* CTe<sub>2</sub> in P-3m1: r2SCAN+rVV10 average volume per atom 21.1 Å^3/atom
* InMnVBr6 in P312: r2SCAN average volume per atom 28.9 Å^3/atom
* FeCo<sub>8</sub> in I4/mmm, uniaxial strain ∥ [110]: +2%: r2SCAN density of states within about 0.2 eV of the Fermi energy 0.676 states/eV per atom, spin polarisation near the Fermi level -62.55 %, highest spin magnetic moment among all atomic sites 2.882 Bohr magnetons
* Mn<sub>3</sub>As in Pm-3n: MS-PBEl (remark: doubtful) average volume per atom 12.1 Å^3/atom
* V3Mn2ReCo3Pt3 in P-1: PBEsol (remark: doubtful) a-axis lattice constant 5.156 angstrom, b lattice parameter 5.225 angstrom, lattice constant c 6.372 angstrom, crystallographic density D<sub>x</sub> 13.44 g/cm³, mean nearest-neighbour (NN) spacing 2.566 angstrom, shortest center-to-vertex distance in the Co coordination polyhedron 2.558 angstrom
* VNbO<sub>5</sub> in P4/nmm, uniaxial strain ∥ [100]: -0.75%: HSE06+D3(BJ) theoretical E<sub>g</sub> (direct) 2.814 eV
* Nb<sub>3</sub>Ag in Pm-3n: HSEsol K<sub>0</sub> 188 GPa
* Sr2SnS3 in C2/m: PBEsol (remark: doubtful) effective mass of electrons 0.45 m_0
* RbCdCO<sub>3</sub>F in P-6m2: PBEsol average volume per atom 14.6 Å^3/atom [measured: RbCdCO3F (P-6c2): volume = 15.23 Å³/atom (293 K, diffraction)]
* CoPtNi2Ge2 in P4mm: r2SCAN (remark: doubtful: a missing or small moment may come from starting with too little spin, or none) crystallographic density D<sub>x</sub> 11.17 g/cm³, mean nearest-neighbour (NN) spacing 2.348 angstrom, a-axis lattice constant 3.548 angstrom, lattice constant c 6.102 angstrom, avg. NN distance at the Co site (13 neighbors) 2.775 angstrom
* Li2PbF6 in P-31m: BLYP K<sub>0</sub> 48 GPa
* Pb<sub>2</sub>SnSTe<sub>2</sub> in I4/mmm: SevenNet-0 (machine-learned potential) elastic stiffness constant C<sub>44</sub> 9.90 GPa, Hill-averaged Poisson ratio 0.290, aggregate compressional wave velocity V<sub>P</sub> 2.888 km s⁻¹, polycrystalline transverse sound velocity 1.570 km s⁻¹, Debye temperature from elastic constants 163.8 K
* post-perovskite CaRhO<sub>3</sub>: OFR2 density of states within about 0.2 eV of the Fermi energy 0.331 states/eV per atom, spin polarisation near the Fermi level -81.04 %, highest spin magnetic moment among all atomic sites 0.565 Bohr magnetons
* Li4FeN2 in Immm: HSE06 (remark: doubtful: it includes the strain energy of another functional's geometry) E<sub>form</sub> -0.25 eV per atom
* Mg<sub>2</sub>YAsO<sub>6</sub> in R3: r2SCAN average volume per atom 10.9 Å^3/atom
* AgCdGaTe<sub>2</sub>Se in Cc, +3% (100) biaxial strain, out-of-plane dimension fixed: PBEsol0 theoretical E<sub>g</sub> (direct) 1.392 eV
* MgPtO3 in P6322: M06-HF theoretical E<sub>g</sub> (direct) 10.78 eV
* LaCoAlGa in Cmc2<sub>1</sub>: PBEsol density of states within about 0.2 eV of the Fermi energy 0.442 states/eV per atom
* Pb<sub>5</sub>SnS<sub>5</sub>Se in Pm, uniaxial strain ∥ [100]: -2%: HSE06 average volume per atom 26.7 Å^3/atom
* Sc<sub>2</sub>PdAg in Fm-3m: HSEsol density of states within about 0.2 eV of the Fermi energy 0.525 states/eV per atom, average v<sub>F</sub> 7.365 10⁵ m/s
* HfSn<sub>2</sub>SiO<sub>8</sub> in Pmmn: PBEsol effective mass of electrons 0.29 m_0
* SOF2 in P21/c, at 1 GPa: rev-vdW-DF2 average volume per atom 15.3 Å^3/atom
* CoNi2Ag3Pt6 in Pm: SevenNet-0 (machine-learned potential) modulus of rigidity (Hill average) 38.30 GPa, Hill Young's modulus E<sub>H</sub> 106.9 GPa, Hill-averaged Poisson ratio 0.395, aggregate compressional wave velocity V<sub>P</sub> 3.821 km s⁻¹, polycrystalline transverse sound velocity 1.590 km s⁻¹, Debye temperature from elastic constants 215.9 K
* Rh<sub>3</sub>Co in Pm-3m: PBEsol theoretical band gap 0.00 eV